AsNaSr (P6̄2m); r2SCAN's bands fitted to HSE06's (with spin-orbit coupling); E_g of the adopted band structure in HSE06 with spin-orbit interaction 1.56 eV
Ga₂La (P6/mmm); DFT (r2SCAN); cell volume per atom 23.9 Å³/atom [experiment: volume = 23.71 Å³/atom (diffraction)]
Li2GaBS4 (I-4); BSE on r2SCAN; S K-edge linear dichroism 0.07 Mb; Bethe-Salpeter exciton binding energy E_b of the first S 1s absorption peak 1.0 eV
orthorhombic BFe₃ (Pnma), (100) slab; DFT (r2SCAN); work function φ 4.02 eV
BaGeO₆Te (P312); hybrid DFT (HSE06); magnetic moment 0.00 Bohr magnetons per atom
Sc2Ge2O7 (P21/c); G0W0@r2SCAN (with r2SCAN's spin-orbit coupling added); smallest direct bandgap in single-shot GW (G₀W₀) with spin–orbit effects 6.97 eV; calculated offset of the smallest direct gap above the band gap in G0W0 with SOC 0.00 eV
Cu₂HgS₃SiTe (Cm); AMSET without the carriers' screening of phonons (r2SCAN's bands fitted to HSE06's, with spin-orbit coupling); AMSET power factor at 600 K and optimal electron doping along the most favourable axis 10.8 μW/(cm K²); electron conductivity σ_n at 600 K (10¹⁹ electrons/cm³, AMSET) 89 S/cm; electron drift mobility μ computed using AMSET at a carrier density of 10¹⁹ cm⁻³ and 600 K 56 cm²/Vs
InNbO4 (P2/c); QSGW with the vertex; quasiparticle band gap from QSGW including vertex corrections 5.84 eV; E_g^dir (QSGW + vertex) 6.00 eV